Simulation summary

According to optB86b-vdW, type-I clathrate Ba$_4$Cu$_3$Ge$_{20}$ has a lattice parameter a of 10.698 Å. Experiment gives it a = 10.676 Å (diffraction).

According to DD-RSH-CAM, Zn$_3$As$_2$ [P4$_2$/nmc, No. 137] (geometry optimized with r2SCAN) (remark: without spin–orbit coupling, which may invert its bands) has a computed E$_g$ of 0.8 eV. Experimentally, Zn3As2 (α) has a band gap of 0.93 eV (298 K).

At the r²SCAN level, α-Ta$_2$C shows a ΔE$_f$ of -0.7 eV per atom. Experimentally, Ta2C (P-3m1) has a formation enthalpy of -0.737 eV/atom (298 K).

According to rVV10, K$_2$Cd(CN)$_4$ [Fd-3m, No. 227] has a compression modulus of 19 GPa.

According to AFQMC, under hydrostatic pressure, calcite-type MgCO$_3$ (geometry optimized with r2SCAN) (remark: in a supercell of 10 atoms, carried to the infinite crystal by the RPA) has a compression modulus of 114 GPa. As measured, it has a bulk modulus of 113.8 GPa (calcite-type rhombohedral, acoustic measurement).

At the HSE06+D3 level, Ba4Ru3O10 [Cmce] shows an elastic modulus C$_{33}$ of 182 GPa, an elastic modulus C$_{44}$ of 57.1 GPa and an elastic modulus C$_{66}$ of 49.0 GPa.

At the PBE0 level, MnI$_2$ [P-3m1, No. 164] shows a ΔE$_f$ of -1.0 eV per atom. In the lab, MnI2 (P-3m1) shows a formation enthalpy of -59.3 kcal/mol (298 K).

According to r2SCAN0, Cr$_2$AlC MAX phase [P6$_3$/mmc, No. 194] has a V/N of 13 Å³/atom.